Computed values

Cu2GeTe3 (space group Cm) / PBEsol+D3(BJ) / electronic DOS in a window of about ±0.4 eV centered on the Fermi energy 0.240 states/eV per atom
FeCo4Ni8 (space group C2/m) / BEEF-vdW / electronic DOS in a window of about ±0.4 eV centered on the Fermi energy 1.125 states/eV per atom / spin polarization ratio near the Fermi energy -68.80 % / highest spin magnetic moment among all atomic sites 2.693 μ_B
CaLaPt4Sn2 (space group P-6m2) / r2SCAN+D3(BJ)-ATM / electronic DOS in a window of about ±0.4 eV centered on the Fermi energy 0.472 states/eV per atom
Mg5Si3Sr2 (space group Cmm2) / r2SCAN / electronic DOS in a window of about ±0.4 eV centered on the Fermi energy 0.245 states/eV per atom
low-temperature orthorhombic La2NiO4 / r2SCAN / electronic DOS in a window of about ±0.4 eV centered on the Fermi energy 0.212 states/eV per atom / spin polarization ratio near the Fermi energy -66.81 % / highest spin magnetic moment among all atomic sites 1.520 μ_B; vs experiment: ordered moment 1.7 μB (for Ni, roughly, by neutron diffraction)
CuGaTa4 (space group I422), neutral antisite Ta on the Ga sublattice (Ta(Ga)), 24-site supercell / r2SCAN / electronic DOS in a window of about ±0.4 eV centered on the Fermi energy 0.728 states/eV per atom
Ga2Mg4N (space group I4_1/amd), neutral native N interstitial (N(i)), 28-site supercell / PBEsol / electronic DOS in a window of about ±0.4 eV centered on the Fermi energy 0.203 states/eV per atom
InMn4Nb (space group F-43m), Hg atom occupying an In lattice site (Hg(In)), on 1 of 4 sublattice sites / HSE06 / electronic DOS in a window of about ±0.4 eV centered on the Fermi energy 0.516 states/eV per atom / spin polarization ratio near the Fermi energy -9.95 % / total spin moment ms of the cell 51.34 μ_B / highest spin magnetic moment among all atomic sites 3.603 μ_B
C3Ge4Si5 (space group P3m1) / HSE06 / electronic DOS in a window of about ±0.4 eV centered on the Fermi energy 0.115 states/eV per atom
B4FeHf (space group Cmmm) / LDA / electronic DOS in a window of about ±0.4 eV centered on the Fermi energy 0.352 states/eV per atom
PdNiIn4 (space group Fmmm), Pb substituting for In, 1 in 16 / r2SCAN / electronic DOS in a window of about ±0.4 eV centered on the Fermi energy 0.445 states/eV per atom
CrPt6Ga (space group P4/mmm) / r2SCAN / electronic DOS in a window of about ±0.4 eV centered on the Fermi energy 0.887 states/eV per atom / spin polarization ratio near the Fermi energy 39.26 % / highest spin magnetic moment among all atomic sites 3.226 μ_B